Computed values

Formula  Space group  System  Theory  Remark  Result  lab value
TaNb7N4  P3m1  -  r2SCAN+SOC  -  volume 13.6 Å³/atom  -
Ca3Mg2Au2P4  P-3m1  +2.4% shear strain between [0001] and [1-100]  PET-OMAD-S (machine-learned potential)  -  energy relative to the unstrained cell 1.388 meV/atom; shear stress 0.906 GPa  -
C6H14Fe2N4O4Se2  P-1  -  optB88-vdW+U  -  calculated band gap 1.58 eV  -
Ca7Bi3O2  I4/mmm  -  r²SCAN  -  density of states within about 0.4 eV of the Fermi level 0.387 states/eV per atom; shear modulus (Hill average) 24.31 GPa; Young's modulus (Hill average) 61.62 GPa; elastic constant C11 91.93 GPa; elastic constant C12 33.86 GPa; elastic constant C13 37.58 GPa  -
NiCo4Ge2  R-3m  -  PBEsol+DMFT  -  largest lasting moment of a d shell in the paramagnet 0.314 μB; largest instantaneous moment of a d shell 1.425 μB; mass enhancement of the quasiparticles 1.671  -
NaReO4  I41/amd  -  LDA  -  calculated band gap 3.91 eV  -
CsGdCdSe3  Cmcm  -  GGA-PBEsol  -  density 5.717 g/cm³; mean distance to the nearest neighbour 2.818 Å; lattice constant a 4.254 Å; lattice constant b 15.83 Å; lattice constant c 11.04 Å; mean distance from the Gd site to its 6 nearest neighbours 2.911 Å  density = 5.621 g/cm³ (orthorhombic, 153 K, calculated from X-ray cell), a = 4.278, b = 15.832, c = 11.155 Å (153 K, diffraction, on the paper's own axes)
Mg2SiO4  P-3m1  -  GGA-PBEsol  -  hole mass (harmonic mean over directions) 3.231 m_e  -
SrTlO3  Pm-3m  -  AM05  -  density of states within about 0.2 eV of the Fermi level 0.327 states/eV per atom  -
Ca5Pb4Al  P4/mmm  -  LDA  -  density of states within about 0.2 eV of the Fermi level 0.372 states/eV per atom  -
FeRu3Al12  Amm2  -  LDA  doubtful: it includes the strain energy of another functional's geometry  energy of formation -0.44 eV/atom  -
NaCaClBr2  Cmcm  -  GGA-PBEsol  -  mean electron mass 0.34 m_e  -
Fe2Ni5Pd5  Pmm2  Pmm2 order with 38% unlike pairs  EAM (force field)  -  volume 12.8 Å³/atom  -
TiTaNiAl5  P4/mmm  -  GGA-PBEsol  -  volume 15.0 Å³/atom  -
B1 NaF  -  +1.6% biaxial strain in the (001) plane, other dimensions held  GGA-PBEsol  -  hole mass (harmonic mean over directions) 2.393 m_e; energy relative to the unstrained cell 1.648 meV/atom; mean in-plane stress, positive in tension 1.815 GPa  -
Tl2Cu3Se4  Fmmm  -  GGA-PBEsol  -  density of states within about 0.2 eV of the Fermi level 0.599 states/eV per atom  -
PtV2S6  C2/m  +2% uniaxial strain along [010]  r2SCAN+D3(BJ)  -  lattice constant a 11.66 Å; lattice constant b 3.129 Å; lattice constant c 9.586 Å; density 5.133 g/cm³; mean distance to the nearest neighbour 2.344 Å; shortest distance from V to its first shell of neighbours 2.368 Å  -
Sr2IrInO6  C2/m  +1.5% biaxial strain in the (001) plane  MACE-MPA-0 (machine-learned potential)  -  volume 13.8 Å³/atom  -
BaSiF6  R-3  on the lattice of SrSiF6  r²SCAN  -  onset of strong absorption (10 per μm) 9.509 eV; reflectance at 589 nm 3.466 %; refractive index at 589 nm 1.458; extinction coefficient at 589 nm 0.000; refractive index at 193 nm 1.536; extinction coefficient at 193 nm 0.000  -
MnPt6In  P4/mmm  +5.4% shear strain between [110] and [001]  PBEsol+DMFT  -  largest lasting moment of a d shell in the paramagnet 3.932 μB; largest instantaneous moment of a d shell 4.039 μB  -
SiP2  Pa-3  on the lattice of GeP2  SevenNet-0 (machine-learned potential)  -  shear modulus (Hill average) 31.91 GPa; Young's modulus (Hill average) 79.99 GPa; elastic constant C11 88.33 GPa; elastic constant C12 36.94 GPa; elastic constant C44 36.88 GPa; Poisson's ratio (Hill average) 0.253  -
Li4Zn3  I4/mmm  -  rMS-RPBEl  -  density of states within about 0.2 eV of the Fermi level 0.333 states/eV per atom  -
NbMoRuPt  F-43m  -  WC  -  calculated band gap 0.00 eV  -
Zr3TaMo8  R3m  -  HISS  -  density of states within about 0.4 eV of the Fermi level 0.363 states/eV per atom  -